With PBEsol on HSE06 bands+SOC, we obtain for AgAlS2 [P3m1] a 300 K electron mobility averaged over x, y and z of 60.35 cm² V⁻¹ s⁻¹, a basal-plane component of the electron mobility tensor at 300 K of 69.79 cm² V⁻¹ s⁻¹, a μ$_{e}$ along c at 300 K of 41.47 cm² V⁻¹ s⁻¹, an electron mobility μ$_{e}$ in the loading direction at T = 300 K of 41.47 cm² V⁻¹ s⁻¹, a mean electron mobility transverse to the applied stress at 300 K of 69.79 cm² V⁻¹ s⁻¹ and an orientation-averaged mobility of holes at 300 K of 12.36 cm² V⁻¹ s⁻¹.

Calculations on ordered Mg$_{0.5}$Zn$_{0.5}$O [P3m1] (under biaxial strain of -1% in the (0001) plane) with PBEsol on HSE06 bands+SOC yield a 300 K electron mobility averaged over x, y and z of 183.7 cm² V⁻¹ s⁻¹, a mean μ$_{e}$ in the strained plane at 300 K of 200.9 cm² V⁻¹ s⁻¹ and an electron mobility μ$_{e}$ normal to the strain plane at 300 K of 149.2 cm² V⁻¹ s⁻¹.

With PBEsol on HSE06 bands+SOC, we obtain for zinc-blende CdTe [F$\bar{4}$3m] (-3% uniaxial strain parallel to [001]) a 300 K electron mobility averaged over x, y and z of 1303 cm² V⁻¹ s⁻¹, an electron mobility μ$_{e}$ in the loading direction at T = 300 K of 1314 cm² V⁻¹ s⁻¹, a mean electron mobility transverse to the applied stress at 300 K of 1298 cm² V⁻¹ s⁻¹, an orientation-averaged mobility of holes at 300 K of 141.6 cm² V⁻¹ s⁻¹, a hole mobility along the stress direction at 300 K of 187.7 cm² V⁻¹ s⁻¹ and an average hole mobility perpendicular to the stress at 300 K of 118.5 cm² V⁻¹ s⁻¹. Experimentally, unstrained CdTe (F-43m) has a hole mobility of 100 cm²/(V s) (295 K). Experimentally, unstrained CdTe (zinc blende, F-43m) has an electron mobility of 1000 cm²/(V s) (approximate).

Calculations on 3C-SiC [F-43m] (+2% biaxial strain in the (110) plane) with PBEsol on HSE06 bands+SOC yield a 300 K electron mobility averaged over x, y and z of 1885 cm² V⁻¹ s⁻¹, a mean μ$_{e}$ in the strained plane at 300 K of 1996 cm² V⁻¹ s⁻¹, an electron mobility μ$_{e}$ normal to the strain plane at 300 K of 1663 cm² V⁻¹ s⁻¹, an orientation-averaged mobility of holes at 300 K of 389.2 cm² V⁻¹ s⁻¹, a μ$_{p}$ (∥ strained plane, avg., 300 K) of 171.6 cm² V⁻¹ s⁻¹ and a p-type carrier mobility at 300 K, perpendicular to the plane of applied strain of 824.4 cm² V⁻¹ s⁻¹. Experimentally, unstrained SiC (3C, F-43m) has an electron mobility of 1000 cm²/(V s) (300 K, Hall mobility) and a hole mobility of 40 cm²/(V s) (298 K).

Calculations on ordered Ge$_{0.5}$Si$_{0.5}$C [R3m] with PBEsol on HSE06 bands+SOC (remark: doubtful) yield a 300 K electron mobility averaged over x, y and z of 817.0 cm² V⁻¹ s⁻¹, a basal-plane component of the electron mobility tensor at 300 K of 720.3 cm² V⁻¹ s⁻¹, a μ$_{e}$ along c at 300 K of 1010 cm² V⁻¹ s⁻¹, a mean μ$_{e}$ in the strained plane at 300 K of 865.3 cm² V⁻¹ s⁻¹, an electron mobility μ$_{e}$ normal to the strain plane at 300 K of 720.3 cm² V⁻¹ s⁻¹ and an orientation-averaged mobility of holes at 300 K of 313.9 cm² V⁻¹ s⁻¹.

Calculations on cassiterite (SnO$_{2}$) (under biaxial strain of -1.6% in the (001) plane) with PBEsol on HSE06 bands+SOC yield a 300 K electron mobility averaged over x, y and z of 323.8 cm² V⁻¹ s⁻¹, a mean μ$_{e}$ in the strained plane at 300 K of 277.0 cm² V⁻¹ s⁻¹ and an electron mobility μ$_{e}$ normal to the strain plane at 300 K of 417.2 cm² V⁻¹ s⁻¹. Experimentally, unstrained SnO2 (rutile, P42/mnm) has an electron mobility of 250 cm²/(V s).

Calculations on GaAl3N4 [P-4m2] (+3% uniaxial strain along [001]) with PBEsol on HSE06 bands+SOC yield a 300 K electron mobility averaged over x, y and z of 545.4 cm² V⁻¹ s⁻¹, an electron mobility μ$_{e}$ in the loading direction at T = 300 K of 634.0 cm² V⁻¹ s⁻¹, a mean electron mobility transverse to the applied stress at 300 K of 501.1 cm² V⁻¹ s⁻¹, an orientation-averaged mobility of holes at 300 K of 37.08 cm² V⁻¹ s⁻¹, a hole mobility along the stress direction at 300 K of 21.07 cm² V⁻¹ s⁻¹ and an average hole mobility perpendicular to the stress at 300 K of 45.08 cm² V⁻¹ s⁻¹. When Al0.75Ga0.25N (alloy, P63mc) is measured, the electron mobility is 24 cm²/(V s) (film, 7.3e+18 carriers per cm³, n-type, Si-doped).

With PBEsol on HSE06 bands+SOC, we obtain for zinc-blende InP a 300 K electron mobility averaged over x, y and z of 3654 cm² V⁻¹ s⁻¹ and an orientation-averaged mobility of holes at 300 K of 168.1 cm² V⁻¹ s⁻¹. When it is measured, the electron mobility is 4600 cm²/(V s) (cubic, 300 K) and the hole mobility is 150 cm²/(V s) (low-field).

With PBEsol on HSE06 bands+SOC, we obtain for NaYSe$_{2}$ [R$\bar{3}$m] (under biaxial strain of -1.6% in the (0001) plane) a 300 K electron mobility averaged over x, y and z of 41.02 cm² V⁻¹ s⁻¹, a mean μ$_{e}$ in the strained plane at 300 K of 45.07 cm² V⁻¹ s⁻¹, an electron mobility μ$_{e}$ normal to the strain plane at 300 K of 32.91 cm² V⁻¹ s⁻¹, an orientation-averaged mobility of holes at 300 K of 37.90 cm² V⁻¹ s⁻¹, a μ$_{p}$ (∥ strained plane, avg., 300 K) of 51.35 cm² V⁻¹ s⁻¹ and a p-type carrier mobility at 300 K, perpendicular to the plane of applied strain of 11.00 cm² V⁻¹ s⁻¹.

Calculations on Ga$_{2}$AlN$_{3}$ [I$\bar{4}$m2] (under biaxial strain of -1% in the (001) plane) with PBEsol on HSE06 bands+SOC yield a 300 K electron mobility averaged over x, y and z of 1169 cm² V⁻¹ s⁻¹, a mean μ$_{e}$ in the strained plane at 300 K of 1158 cm² V⁻¹ s⁻¹, an electron mobility μ$_{e}$ normal to the strain plane at 300 K of 1192 cm² V⁻¹ s⁻¹, an orientation-averaged mobility of holes at 300 K of 85.01 cm² V⁻¹ s⁻¹, a μ$_{p}$ (∥ strained plane, avg., 300 K) of 91.68 cm² V⁻¹ s⁻¹ and a p-type carrier mobility at 300 K, perpendicular to the plane of applied strain of 71.67 cm² V⁻¹ s⁻¹.

With PBEsol on HSE06 bands+SOC, we obtain for sphalerite (ZnS) (-0.75% uniaxial strain parallel to [111]) a 300 K electron mobility averaged over x, y and z of 461.8 cm² V⁻¹ s⁻¹, an electron mobility μ$_{e}$ in the loading direction at T = 300 K of 453.6 cm² V⁻¹ s⁻¹, a mean electron mobility transverse to the applied stress at 300 K of 465.9 cm² V⁻¹ s⁻¹, an orientation-averaged mobility of holes at 300 K of 58.28 cm² V⁻¹ s⁻¹, a hole mobility along the stress direction at 300 K of 104.0 cm² V⁻¹ s⁻¹ and an average hole mobility perpendicular to the stress at 300 K of 35.41 cm² V⁻¹ s⁻¹. In the lab, unstrained ZnS (cubic, F-43m) shows an electron mobility of 165 cm²/(V s) (300 K) and a hole mobility of 0.001 m²/(V s) (298 K).

With PBEsol on HSE06 bands+SOC, we obtain for BeTe [F$\bar{4}$3m] (-1% uniaxial strain parallel to [111]) a 300 K electron mobility averaged over x, y and z of 465.5 cm² V⁻¹ s⁻¹, an electron mobility μ$_{e}$ in the loading direction at T = 300 K of 428.6 cm² V⁻¹ s⁻¹, a mean electron mobility transverse to the applied stress at 300 K of 484.0 cm² V⁻¹ s⁻¹, an orientation-averaged mobility of holes at 300 K of 873.5 cm² V⁻¹ s⁻¹, a hole mobility along the stress direction at 300 K of 1416 cm² V⁻¹ s⁻¹ and an average hole mobility perpendicular to the stress at 300 K of 602.4 cm² V⁻¹ s⁻¹. Experiment gives unstrained BeTe (zincblende, F-43m) a hole mobility of 20 cm²/(V s) (298 K).

With PBEsol on HSE06 bands+SOC, we obtain for hexagonal GaN (-1% uniaxial strain parallel to [0001]) a 300 K electron mobility averaged over x, y and z of 1563 cm² V⁻¹ s⁻¹, an electron mobility μ$_{e}$ in the loading direction at T = 300 K of 1348 cm² V⁻¹ s⁻¹, a mean electron mobility transverse to the applied stress at 300 K of 1671 cm² V⁻¹ s⁻¹, an orientation-averaged mobility of holes at 300 K of 76.12 cm² V⁻¹ s⁻¹, a hole mobility along the stress direction at 300 K of 112.3 cm² V⁻¹ s⁻¹ and an average hole mobility perpendicular to the stress at 300 K of 58.02 cm² V⁻¹ s⁻¹. In the lab, unstrained GaN (P63mc) shows an electron mobility of 1265 cm²/(V s) (295 K, Hall mobility). In the lab, unstrained GaN (wurtzite, P63mc) shows a hole mobility of 30 cm²/(V s).

With PBEsol on HSE06 bands+SOC, we obtain for AlBN$_{2}$ [R3m] a 300 K electron mobility averaged over x, y and z of 267.3 cm² V⁻¹ s⁻¹, a basal-plane component of the electron mobility tensor at 300 K of 217.7 cm² V⁻¹ s⁻¹, a μ$_{e}$ along c at 300 K of 366.4 cm² V⁻¹ s⁻¹, a mean μ$_{e}$ in the strained plane at 300 K of 292.1 cm² V⁻¹ s⁻¹, an electron mobility μ$_{e}$ normal to the strain plane at 300 K of 217.7 cm² V⁻¹ s⁻¹ and an orientation-averaged mobility of holes at 300 K of 38.91 cm² V⁻¹ s⁻¹.

Calculations on ordered Ga$_{0.5}$Al$_{0.5}$P [P$\bar{4}$m2] (under biaxial strain of +2% in the (001) plane) with PBEsol on HSE06 bands+SOC (remark: doubtful) yield a 300 K electron mobility averaged over x, y and z of 442.2 cm² V⁻¹ s⁻¹, a mean μ$_{e}$ in the strained plane at 300 K of 563.0 cm² V⁻¹ s⁻¹ and an electron mobility μ$_{e}$ normal to the strain plane at 300 K of 200.6 cm² V⁻¹ s⁻¹.

With PBEsol on HSE06 bands+SOC, we obtain for ordered ZnS$_{0.5}$Se$_{0.5}$ [P3m1] a 300 K electron mobility averaged over x, y and z of 490.4 cm² V⁻¹ s⁻¹, a basal-plane component of the electron mobility tensor at 300 K of 484.9 cm² V⁻¹ s⁻¹, a μ$_{e}$ along c at 300 K of 501.5 cm² V⁻¹ s⁻¹, a mean μ$_{e}$ in the strained plane at 300 K of 484.9 cm² V⁻¹ s⁻¹, an electron mobility μ$_{e}$ normal to the strain plane at 300 K of 501.5 cm² V⁻¹ s⁻¹ and an orientation-averaged mobility of holes at 300 K of 76.98 cm² V⁻¹ s⁻¹.

With PBEsol on HSE06 bands+SOC, we obtain for zinc-blende AlP [F-43m] a 300 K electron mobility averaged over x, y and z of 518.4 cm² V⁻¹ s⁻¹ and an orientation-averaged mobility of holes at 300 K of 97.10 cm² V⁻¹ s⁻¹. Experimentally, it has an electron mobility of 80 cm²/(V s) (295 K, Hall mobility).

Calculations on B$_{3}$N$_{2}$As [I$\bar{4}$m2] (under biaxial strain of -0.8% in the (001) plane) with PBEsol on HSE06 bands+SOC yield a 300 K electron mobility averaged over x, y and z of 474.0 cm² V⁻¹ s⁻¹, a mean μ$_{e}$ in the strained plane at 300 K of 423.8 cm² V⁻¹ s⁻¹, an electron mobility μ$_{e}$ normal to the strain plane at 300 K of 574.4 cm² V⁻¹ s⁻¹, an orientation-averaged mobility of holes at 300 K of 91.31 cm² V⁻¹ s⁻¹, a μ$_{p}$ (∥ strained plane, avg., 300 K) of 135.0 cm² V⁻¹ s⁻¹ and a p-type carrier mobility at 300 K, perpendicular to the plane of applied strain of 3.872 cm² V⁻¹ s⁻¹.

Calculations on LiScS$_{2}$ [R$\bar{3}$m] (+2.25% uniaxial strain parallel to [1$\bar{1}$00]) with PBEsol on HSE06 bands+SOC yield a 300 K electron mobility averaged over x, y and z of 65.48 cm² V⁻¹ s⁻¹, an electron mobility μ$_{e}$ in the loading direction at T = 300 K of 58.86 cm² V⁻¹ s⁻¹, a mean electron mobility transverse to the applied stress at 300 K of 68.80 cm² V⁻¹ s⁻¹, an orientation-averaged mobility of holes at 300 K of 27.93 cm² V⁻¹ s⁻¹, a hole mobility along the stress direction at 300 K of 15.74 cm² V⁻¹ s⁻¹ and an average hole mobility perpendicular to the stress at 300 K of 34.03 cm² V⁻¹ s⁻¹.

With PBEsol on HSE06 bands+SOC, we obtain for B3 ZnO (15 GPa) a 300 K electron mobility averaged over x, y and z of 185.5 cm² V⁻¹ s⁻¹. Experimentally, ZnO (adamantine, P63mc) at ambient pressure has an electron mobility of 200 cm²/(V s) (300 K, Hall mobility).

Calculations on zinc-blende ZnSe [F$\bar{4}$3m] (under biaxial strain of +2% in the (111) plane) with PBEsol on HSE06 bands+SOC yield a 300 K electron mobility averaged over x, y and z of 738.3 cm² V⁻¹ s⁻¹, a mean μ$_{e}$ in the strained plane at 300 K of 744.9 cm² V⁻¹ s⁻¹, an electron mobility μ$_{e}$ normal to the strain plane at 300 K of 725.0 cm² V⁻¹ s⁻¹, an orientation-averaged mobility of holes at 300 K of 95.89 cm² V⁻¹ s⁻¹, a μ$_{p}$ (∥ strained plane, avg., 300 K) of 55.22 cm² V⁻¹ s⁻¹ and a p-type carrier mobility at 300 K, perpendicular to the plane of applied strain of 177.2 cm² V⁻¹ s⁻¹. As measured, ZnSe (F-43m) has a hole mobility of 28 cm²/(V s) (300 K, undoped). As measured, unstrained ZnSe (F-43m) has an electron mobility of 600 cm²/(V s) (295 K).

Calculations on zinc-blende ZnTe (1 GPa) with PBEsol on HSE06 bands+SOC yield a 300 K electron mobility averaged over x, y and z of 1474 cm² V⁻¹ s⁻¹ and an orientation-averaged mobility of holes at 300 K of 185.7 cm² V⁻¹ s⁻¹. In experiments on ZnTe (sphalerite, F-43m) at ambient pressure, the electron mobility is 340 cm²/(V s) (298 K). In experiments on ZnTe (zinc blende, F-43m) at ambient pressure, the hole mobility is 100 cm²/(V s) (approximate).

Calculations on YAlN2 [P3m1] (-1% biaxial strain in the (0001) plane) with PBEsol on HSE06 bands+SOC yield a 300 K electron mobility averaged over x, y and z of 364.7 cm² V⁻¹ s⁻¹, a mean μ$_{e}$ in the strained plane at 300 K of 398.9 cm² V⁻¹ s⁻¹, an electron mobility μ$_{e}$ normal to the strain plane at 300 K of 296.1 cm² V⁻¹ s⁻¹, an orientation-averaged mobility of holes at 300 K of 14.19 cm² V⁻¹ s⁻¹, a μ$_{p}$ (∥ strained plane, avg., 300 K) of 16.80 cm² V⁻¹ s⁻¹ and a p-type carrier mobility at 300 K, perpendicular to the plane of applied strain of 8.969 cm² V⁻¹ s⁻¹.

With PBEsol on HSE06 bands+SOC, we obtain for KRhO$_{2}$ [R$\bar{3}$m] a 300 K electron mobility averaged over x, y and z of 24.47 cm² V⁻¹ s⁻¹, a basal-plane component of the electron mobility tensor at 300 K of 28.59 cm² V⁻¹ s⁻¹ and a μ$_{e}$ along c at 300 K of 16.23 cm² V⁻¹ s⁻¹.

With PBEsol on HSE06 bands+SOC, we obtain for cubic AlAs a 300 K electron mobility averaged over x, y and z of 460.9 cm² V⁻¹ s⁻¹, an electron mobility μ$_{e}$ in the loading direction at T = 300 K of 460.9 cm² V⁻¹ s⁻¹, a mean electron mobility transverse to the applied stress at 300 K of 460.9 cm² V⁻¹ s⁻¹, an orientation-averaged mobility of holes at 300 K of 187.0 cm² V⁻¹ s⁻¹, a hole mobility along the stress direction at 300 K of 187.0 cm² V⁻¹ s⁻¹ and an average hole mobility perpendicular to the stress at 300 K of 187.0 cm² V⁻¹ s⁻¹. As measured, it has an electron mobility of 280 cm²/(V s) (300 K, Hall mobility, highest experimental value) and a hole mobility of 105 cm²/(V s) (300 K).

Calculations on BN [F-43m] (+0.5% biaxial strain in the (001) plane) with PBEsol on HSE06 bands+SOC yield a 300 K electron mobility averaged over x, y and z of 1104 cm² V⁻¹ s⁻¹, a mean μ$_{e}$ in the strained plane at 300 K of 1378 cm² V⁻¹ s⁻¹, an electron mobility μ$_{e}$ normal to the strain plane at 300 K of 554.7 cm² V⁻¹ s⁻¹, an orientation-averaged mobility of holes at 300 K of 365.8 cm² V⁻¹ s⁻¹, a μ$_{p}$ (∥ strained plane, avg., 300 K) of 378.7 cm² V⁻¹ s⁻¹ and a p-type carrier mobility at 300 K, perpendicular to the plane of applied strain of 339.9 cm² V⁻¹ s⁻¹. When BN (cubic, F-43m) is measured, the hole mobility is 500 cm²/(V s) (5e+18 carriers per cm³, Hall mobility, p-type). When BN (zincblende, F-43m) is measured, the electron mobility is 200 cm²/(V s) (n-type, highest achieved, donor density 6e16 cm-3).

Calculations on MgO [Fm$\bar{3}$m] (+1.5% [110]/[001] shear strain) with PBEsol on HSE06 bands+SOC yield a 300 K electron mobility averaged over x, y and z of 297.7 cm² V⁻¹ s⁻¹. Experimentally, unstrained MgO (Fm-3m) has an electron mobility of 10 cm²/(V s).

With PBEsol on HSE06 bands+SOC, we obtain for wurtzite BeO [P6$_{3}$mc] (10 GPa) a 300 K electron mobility averaged over x, y and z of 391.3 cm² V⁻¹ s⁻¹, a basal-plane component of the electron mobility tensor at 300 K of 401.7 cm² V⁻¹ s⁻¹ and a μ$_{e}$ along c at 300 K of 370.4 cm² V⁻¹ s⁻¹.

Calculations on zinc-blende BeS [F-43m] (+1% uniaxial strain along [110]) with PBEsol on HSE06 bands+SOC yield a 300 K electron mobility averaged over x, y and z of 567.8 cm² V⁻¹ s⁻¹, an electron mobility μ$_{e}$ in the loading direction at T = 300 K of 719.7 cm² V⁻¹ s⁻¹, a mean electron mobility transverse to the applied stress at 300 K of 491.8 cm² V⁻¹ s⁻¹, an orientation-averaged mobility of holes at 300 K of 167.8 cm² V⁻¹ s⁻¹, a hole mobility along the stress direction at 300 K of 103.9 cm² V⁻¹ s⁻¹ and an average hole mobility perpendicular to the stress at 300 K of 199.8 cm² V⁻¹ s⁻¹.

With PBEsol on HSE06 bands+SOC, we obtain for ordered In$_{0.5}$Al$_{0.5}$P$_{0.5}$As$_{0.5}$ [Pmm2] (under biaxial strain of -1.5% in the (001) plane) a 300 K electron mobility averaged over x, y and z of 373.7 cm² V⁻¹ s⁻¹, a mean μ$_{e}$ in the strained plane at 300 K of 307.4 cm² V⁻¹ s⁻¹, an electron mobility μ$_{e}$ normal to the strain plane at 300 K of 506.1 cm² V⁻¹ s⁻¹, an orientation-averaged mobility of holes at 300 K of 275.1 cm² V⁻¹ s⁻¹, a μ$_{p}$ (∥ strained plane, avg., 300 K) of 312.5 cm² V⁻¹ s⁻¹ and a p-type carrier mobility at 300 K, perpendicular to the plane of applied strain of 200.3 cm² V⁻¹ s⁻¹.

Calculations on GaAl$_{2}$N$_{3}$ [P3m1] (under biaxial strain of -2% in the (0001) plane) with PBEsol on HSE06 bands+SOC yield a 300 K electron mobility averaged over x, y and z of 452.1 cm² V⁻¹ s⁻¹, a mean μ$_{e}$ in the strained plane at 300 K of 427.2 cm² V⁻¹ s⁻¹, an electron mobility μ$_{e}$ normal to the strain plane at 300 K of 502.0 cm² V⁻¹ s⁻¹, an orientation-averaged mobility of holes at 300 K of 30.07 cm² V⁻¹ s⁻¹, a μ$_{p}$ (∥ strained plane, avg., 300 K) of 44.45 cm² V⁻¹ s⁻¹ and a p-type carrier mobility at 300 K, perpendicular to the plane of applied strain of 1.318 cm² V⁻¹ s⁻¹.

With PBEsol on HSE06 bands+SOC, we obtain for Mg2Si [Fm-3m] a 300 K electron mobility averaged over x, y and z of 531.4 cm² V⁻¹ s⁻¹, an electron mobility μ$_{e}$ in the loading direction at T = 300 K of 531.4 cm² V⁻¹ s⁻¹, a mean electron mobility transverse to the applied stress at 300 K of 531.4 cm² V⁻¹ s⁻¹, an orientation-averaged mobility of holes at 300 K of 158.5 cm² V⁻¹ s⁻¹, a hole mobility along the stress direction at 300 K of 158.5 cm² V⁻¹ s⁻¹ and an average hole mobility perpendicular to the stress at 300 K of 158.5 cm² V⁻¹ s⁻¹. Measurements on it find an electron mobility of 405 cm²/(V s) (300 K, Hall mobility) and a hole mobility of 65 cm²/(V s) (300 K, Hall mobility).